DFT results

PBE run on α-cadmium sulfate, (100) facet, slab thickness = 13.1 Å finished: ionization energy = 7.59 eV
PBEsol run on cadmium sulfide, (110)-oriented film, thickness ~10 Å, Te replacing the outermost S atoms finished: ionization energy = 4.94 eV
PBE+D3(BJ) run on monoclinic ZrSn2Se6 [C2/m, #12], two-dimensional (2D) nanosheet, 1L finished: ionization energy = 5.82 eV
LDA run on wurtzite copper(I) chloride [P6_3mc, #186], (11-20) facet, slab thickness = 5.6 Å finished: ionization energy = 5.60 eV
HSE06@PBE run on thenardite (sodium sulfate) [Fddd, #70], (001) facet, slab thickness = 9.3 Å finished: ionization energy = 8.34 eV
PBE run on beta-sodium disulfide, (11-20) facet, slab thickness = 4.5 Å finished: ionization energy = 3.52 eV
PBE run on rhombohedral B2AsSb [R3m, #160], (11-20) facet, slab thickness = 3.5 Å finished: ionization energy = 5.11 eV
revTPSS run on trigonal Cd2PI [P3m1, #156], (11-20) facet, slab thickness = 4.3 Å finished: ionization energy = 5.67 eV
r2SCAN run on zinc-blende HgSe [F-43m], (110) surface, 8.7 Å film finished: ionization energy = 5.54 eV; vs measured: HgSe (F-43m): ionisation energy = 5.8 eV (photoelectric threshold)
PW91 run on trigonal Cd2HgS2Te [P3m1, #156], (11-20) facet, slab thickness = 6.4 Å finished: ionization energy = 5.58 eV
optB88-vdW run on beta-gallium(II) sulfide [P6_3/mmc, #194], two-dimensional (2D) nanosheet, 4L finished: ionization energy = 5.84 eV; vs measured: GaS (P63/mmc): ionisation energy = 6.5 eV (ultraviolet photoemission in ultrahigh vacuum)
TPSS run on SnSiO4 [Pmn21], (100) surface, 4.4 Å film finished: ionization energy = 6.80 eV